DFT results

Calculations on BaSrNH (P63mc) with DFT (r2SCAN) yield an average electron effective mass of 3.15 mₑ. With PET-MAD-S 1.6 (machine-learned potential), we obtain for cubic Cu3AsS4 (#215) ((111) plane strained biaxially by -2%) a cell volume per atom of 17.8 Å^3/atom. Experimentally, unstrained Cu3AsS4 (Pmn21) has a volume of 18.37 Å³/atom (diffraction). Calculations on trigonal GaBP2 (#156) with SevenNet-l3i5 (machine-learned potential) yield a ΔEf of -0.17 eV atom⁻¹. With PET-OMAD-S (machine-learned potential), we obtain for Ge2SnSSe2 (C2) (C2 order with 50% unlike pairs) an E − E(Imm2 ordering) of -1.593 meV/atom. With rev-vdW-DF2, we obtain for trigonal Ti3Se4Te2 (#156) (pressurized to 3 GPa) a D(E) averaged from about 0.2 eV below to about 0.2 eV above EF of 0.663 states/eV per atom. Calculations on monoclinic Co3PtNi2 (#10) (uniaxial [010] strain of +2.25%) with EAM (force field) yield an elastic strain energy of 2.627 meV/atom and a longitudinal stress in uniaxial tension (+) or compression (−) of 3.134 GPa. With DFT (r2SCAN), we obtain for Lu2SSe2 (Immm) a first-shell Lu bond distance (max.) of 2.795 Å. Calculations on rhombohedral LaCuO3 ((0001) plane strained biaxially by +1%) with vdW-DF-cx yield a computed Eg of 0.00 eV. With DFT (r2SCAN), we obtain for orthorhombic CaPbSn2O6 (#25) (pressurized to 6 GPa) an a of 4.000 Å, a b lattice parameter of 8.020 Å, a lattice parameter c of 4.055 Å, a calculated density of 7.414 g/cm³, a mean nearest-neighbour (NN) spacing of 2.104 Å and a minimum first-shell distance around O of 1.985 Å. Calculations on monoclinic ordered PbSn3Se3.5S0.5 (#8) (+2% biaxial strain in (010), no Poisson relaxation) with hybrid DFT (HSE06) yield a computed Eg of 0.94 eV. Calculations on tetragonal Ba2Cd2Sb2O (#139) (in the unit cell of Ba2Sr2Sb2O) with DFT (r2SCAN) yield a mean nearest-neighbour (NN) spacing of 2.746 Å and a Cd-site bond length averaged over the 2 nearest neighbours of 2.545 Å. Calculations on hexagonal Sc2O3 (#194) with hybrid DFT (HSE06) yield a computed lowest direct band-gap energy E_dir of 4.899 eV, an arithmetic mean of the Voigt and Reuss shear moduli of 75.00 GPa, a Young's modulus E in the Hill approximation of 197.2 GPa, a C11 of 296.3 GPa, a C12 of 181.0 GPa and a C13 of 102.4 GPa. In experiments on Sc2O3 (Ia-3), the band gap is 5.9 eV (single crystal) and the Young's modulus is 225 GPa (ceramic). In experiments on Sc2O3 (cubic, Ia-3), the shear modulus is 90 GPa (293 K).